First-principles data

According to HSE06, a neutral Nb vacancy (VNb) (site 4 of 4) in monoclinic ordered Ta0.5Nb0.5As0.125P0.875 [Cm] (32-atom cell) has a density of states N(E) averaged over approximately E_F ± 0.4 eV of 0.276 states/eV per atom. At the SevenNet-l3i5 (machine-learned potential) level, orthorhombic Co7Rh3 [Amm2] shows a softest optical mode frequency at q = 0 (negative if unstable) of 83.28 cm-1. At the r2SCAN+SOC level, a (010)-oriented surface of orthorhombic Ga3NAsSb [Imm2] (7.8 Å film) (remark: doubtful: the k-mesh, or the interpolation on it, may be too coarse) shows a density of states N(E) averaged over approximately E_F ± 0.2 eV of 0.143 states/eV per atom. According to PBEsol+DMFT, rhombohedral Fe3Te8 [R-3] has a maximum dynamically screened moment of a d shell in the paramagnetic state of 1.077 μ_B and a max. d-shell μ_inst of 1.916 μ_B. According to TM, monoclinic AuAsTe [P2_1/c] has an E_form of 0.07 eV per atom. According to PET-OMat-S (machine-learned potential), orthorhombic VTiPb3SrO8 [Amm2] (remark: doubtful: the cell and its end members may not have kept one structure) has a mixing energy relative to SrPb3V2O8 and SrPb3Ti2O8 in the Amm2 structure of -4.800 meV per atom. According to mBEEF, monoclinic Pb3Se2Te [P2/m] has a calculated band gap of 0.52 eV. At the EAM (force field) level, a (110)-oriented surface of tetragonal CuNi4Pt5 [P4/mmm] (3.8 Å film) shows a surface energy of 2.57 J/m2. According to r2SCAN+D3(BJ), Se substituting for Te (site 1 of 6) in In3SbTe6 [P21/m] (1 in 24) has a length of lattice vector a of 12.38 Å, a b-axis length of 4.231 Å, a lattice parameter c of 13.83 Å, a ⟨d_NN⟩ (dopant site, 5-fold coordination) of 2.987 Å and a change in cell volume per atom of -0.654 %. According to vdW-DF2, a (010)-oriented surface of orthorhombic Ir5V [Cmmm] (11.4 Å film) (remark: doubtful: it includes the strain energy of another functional's geometry) has a surface energy of 2.29 J/m2. At the r2SCAN level, a neutral Ru-on-Si antisite defect (RuSi) (site 3 of 3) in monoclinic Pd2PtRu3Si3 [Pm] (36-atom cell, from the pure elements) shows an E_form of 3.07 eV. According to PBEsol+DMFT, tetragonal NiRuLaAs2 [P4/nmm] has a maximum dynamically screened moment of a d shell in the paramagnetic state of 0.089 μ_B, a max. d-shell μ_inst of 1.478 μ_B and a ratio of the quasiparticle effective mass to the band mass of 1.139. At the HISS+SOC level, a (11-20)-oriented surface of rhombohedral Al2IrLa [R3m] (8.7 Å film) shows a calculated band gap of 0.00 eV. According to rVV10+U, Sn substituting for P in CuPN2 [I-42d] (1 in 10) has a net spin magnetic moment per cell of 1 μ_B and a highest spin magnetic moment among all atomic sites of 0.097 μ_B. At the HSE06 level, a neutral Ca vacancy (3-fold site) in SrCa2Cu2 [Cc] (30-atom cell) shows a density of states N(E) averaged over approximately E_F ± 0.4 eV of 0.539 states/eV per atom. Experiment gives GeS (orthorhombic layered, Pnma) a band gap of 1.69 eV (80 K, optical absorption). At the HSE06 level, GeS [Amm2] shows a calculated band gap of 0.00 eV. According to rVV10, monoclinic SO3 [P2_1/c] has a calculated maximum gap around the Fermi energy of 4.737 eV and a calculated E_gap (HOMO-LUMO) of 4.737 eV. According to r2SCAN+rVV10, a (10-10)-oriented surface of trigonal Pb2Ti6O [P-3m1] (10.3 Å film) has a surface energy of 1.56 J/m2. According to HSE06, Zr substituting for Hf in HfTi3Nb2N6 [P4/mmm] (1 in 4) (remark: doubtful: it includes the strain energy of another functional's geometry) has a ΔE_sub of -0.02 eV. According to HSE06, a (001)-oriented surface of cubic InPtSr [P2_13] (10.5 Å film) has an electron work function of 3.53 eV. At the r2SCAN level, a neutral Y-on-Mg antisite in MgY4AuZn2 [R-3m] (32-atom cell, from the pure elements) shows an E_form of 1.25 eV. When bulk Sn2Nb (Fddd) is measured, the band gap is 0 eV (a metal, no gap). According to HSE06, a (100)-oriented surface of tetragonal Sn2Nb [I4/mmm] (7.3 Å film) has a calculated band gap of 0.00 eV. At the r2SCAN level, a neutral Sc-on-Zn antisite defect (ScZn) (site 1 of 3) in tetragonal Zn3IrSc4 [P4/mmm] (32-atom cell) shows a mean radial displacement of the defect's first coordination shell (positive outward) of 0.100 Å and a largest host-atom relaxation distance of 0.111 Å. According to HSE06, trigonal CrSCl [P3m1] has a calculated band gap of 2.59 eV. At the r2SCAN level, Sr4Ti2MoRuO12 [I4/mmm] (remark: doubtful) shows a hole eff. mass (directional harmonic avg.) of 3.020 m_0. According to r2SCAN, a (11-20)-oriented surface of trigonal K2SiH6 (7.9 Å film) has a surface energy of 0.47 J/m2. According to DSH, S substituting for Sb (7-fold site) in Ba5Sb4 [P21/c] (1 in 16) (remark: doubtful: differences from other cells or methods may come from unequal k-meshes, smearings or other settings) has a highest spin magnetic moment among all atomic sites of 0.175 μ_B. At the HSE06 level, a (11-20)-oriented surface of hexagonal SnTi2N [P6_3/mmc] (7.8 Å film) shows a calculated band gap of 0.00 eV. According to PBEsol, a Sb-on-Se substitution (SbSe) (site 1 of 4) in trigonal ordered Mg0.25Cd0.75Se [P3m1] (1 in 16) (remark: doubtful: the moment doesn't fit the electron count, so bands are partly filled on this k-mesh) has a net spin magnetic moment per cell of 0.556 μ_B and a highest spin magnetic moment among all atomic sites of 0.155 μ_B. According to r2SCAN, the (010) surface of AgCu9 [C2/m] (5.4 Å film) has an electron work function of 4.56 eV. According to r2SCAN+SOC, a neutral Pt-on-Si antisite (next to 2 Mo, 4 Pt and 2 Si) in MoPt2Si3 [Pmc21] (24-atom cell, from the pure elements) (remark: doubtful: it includes the strain energy of another functional's geometry) has an E_form of 2.12 eV. At the PBEsol level, a Cu-on-Ni substitution (CuNi) in rhombohedral NiIr4 [R-3m] (1 in 7) shows a ΔE_sub of 0.12 eV.